Crystal  Space group  System  Functional  Remark  Result  measured
rock-salt lead selenide  Fm-3m, #225  biaxial ε_∥ = -1%, (111) plane  GW (G0W0@LDA)  -  calculated E_g 0.4 eV  unstrained PbSe (cubic, Fm-3m): band gap = 0.27 eV (300 K)
TiS3  P21/m  +1.5% biaxial strain in the (001) plane  GFN1-xTB (tight binding)  doubtful  CBM effective mass 1.08 m₀  -
GaFeO3  R32  +2.4% biaxial strain in the (11-20) plane  CHGNet 0.3.0 (machine-learned potential)  not the ground state  ΔE vs. the undeformed cell 7.420 meV/atom; direction-averaged in-plane stress σ_ip (positive for tension) 4.724 GPa  -
Cr2SbTe  P-6m2, #187  -  HSE  -  highest spin moment of any atom 3.672 μB  -
MnP-type PtGe  Pnma  -  GGA-PBE  -  DOS within ~0.2 eV of E_F 0.256 states/eV per atom  -
cubic sodium selenoantimonate  -  biaxial ε_∥ = -1%, (001) plane  GGA-PBEsol  -  ΔE vs. the undeformed cell 0.613 meV/atom; direction-averaged in-plane stress σ_ip (positive for tension) -0.391 GPa  -
Mg3Zn5O8 (magnesium zinc oxide)  Pm, #6  -  WC  -  mean atomic volume 12 Å³ per atom  -
Y2ScInN4  R3m  -1.2% biaxial strain in the (11-20) plane  GGA-PBEsol  -  mean atomic volume 13 Å³ per atom  -
Ti3Hf2C2N3  R3m, #160  biaxial ε_∥ = -1.2%, (0001) plane  GGA-PBE  -  mean atomic volume 11 Å³ per atom  -
SnTaSe2Te2  Cm  -  r2SCAN+D3(BJ)  -  ΔE_f -0.4 eV atom⁻¹  -
ferroelectric lithium niobate  R3c, #161  +1.6% uniaxial strain parallel to [0001]  GW (G0W0@PBE)  -  calculated E_g 5.0 eV  unstrained LiNbO3 (R3c): band gap = 4.0 eV (approximate value)
In5Ga2PAs6  R3m, #160  -  SevenNet-0 (machine-learned potential)  -  wavenumber of the lowest-lying optical phonon at the Brillouin zone centre (negative if imaginary) 23.49 cm⁻¹  -
CoNiO4 (cobalt nickel oxide)  -  isolated sheet, ε_xx = +2%, other strain components zero, x ∥ shortest lattice vector  GGA-PBE  -  DOS within ~0.2 eV of E_F 0.429 states/eV per atom; spin polarisation near the Fermi level -92.35 %; highest spin moment of any atom 0.765 μB  -
Cs2CoSe2  Ibam  -1.6% biaxial strain in the (100) plane  GGA-PBEsol  not the ground state  mean atomic volume 33 Å³ per atom  -
RbAgI2 (rubidium silver iodide)  P-3m1, #164  4 GPa  r²SCAN  without LO-TO splitting  maximum zone-center phonon frequency (no LO-TO splitting) 128 cm⁻¹  -
Fe-Pt-Ni compound FePtNi6  P4/mmm, #123  under +3.38% shear between [100] and [001]  DFT-LDA  -  net magnetization 0.8 Bohr magnetons per atom  -
W3MoSi8 (tungsten molybdenum silicide)  C2/m, #12  biaxial ε_∥ = -3%, (010) plane  GGA-PBEsol  -  mean atomic volume 13 Å³ per atom  -
Na2GeO2  P212121  on the lattice of Na2SnO2  HSE06@PBE  -  calculated E_g (direct) 3.510 eV  -
Ga2YN3 (gallium yttrium nitride)  Immm, #71  -  optB88-vdW  -  ΔE_f -0.7 eV atom⁻¹  -
MoCrSi2S2  P2/m, #10  -  DFT-LDA  not the ground state  net magnetization 0.1 Bohr magnetons per atom  -
Ca2HfRuO6  I4/m  -  DFT-LDA  -  net magnetization 0.2 Bohr magnetons per atom  -
PbSb2Te4  -  isolated sheet  rVV10  -  EA 4.5 eV  -
h-boron nitride  P63/mmc, #194  0.5 GPa  GFN1-xTB (tight binding)  -  CBM effective mass 0.66 m₀  -
hexagonal iron telluride  -  -  GGA-PBEsol  -  net magnetization 1.1 Bohr magnetons per atom  -
chalcopyrite lithium indium diselenide  -  -  GGA-PBEsol  -  mass per unit volume 4.479 g cm⁻³; average nearest-neighbor distance 2.551 angstrom; lattice parameter a 5.964 angstrom; lattice parameter c 11.66 angstrom; mean bond length between the Li site and its 4 nearest neighbours 2.538 angstrom  a = 5.807, c = 11.81 Å (powder); LiInSe2 (orthorhombic, Pna21): density = 4.47 g/cm³
HfTi2NbSi8 (hafnium titanium niobium silicide)  Pm, #6  -  r²SCAN  -  DOS within ~0.4 eV of E_F 0.340 states/eV per atom  -
ZrSnSSe3  P3m1, #156  biaxial ε_∥ = +1.2%, (0001) plane  r2SCAN+D3(BJ)  -  CBM effective mass 0.45 m₀  -
Ga2PAs  Pmn21, #31  biaxial ε_∥ = +1%, (001) plane  LDA+SOC  -  directionally averaged hole effective mass (harmonic mean) 0.119 m₀  -
VCo2NiSi2 (vanadium cobalt nickel silicide)  Pmc21, #26  biaxial ε_∥ = +2.4%, (001) plane  GGA-PBE  -  DOS within ~0.4 eV of E_F 0.935 states/eV per atom; spin polarisation near the Fermi level 15.31 %; highest spin moment of any atom 0.997 μB; direction-averaged in-plane stress σ_ip (positive for tension) 5.537 GPa  -
Co-Cu-Al compound CoCu2Al3  Fmm2, #42  10 GPa  GGA-PBEsol  -  (V − V_0)/V_0 -7.391 %  -
titanium monoantimonide (TiSb)  P63/mmc, #194  starting from the wurtzite structure  SCAN  doubtful: it includes the strain energy of another functional's geometry  energy relative to the P63/mmc phase 398.5 meV/atom  -
HfZrCoP  Pm  -  GGA-PBEsol  -  DOS within ~0.2 eV of E_F 0.777 states/eV per atom  -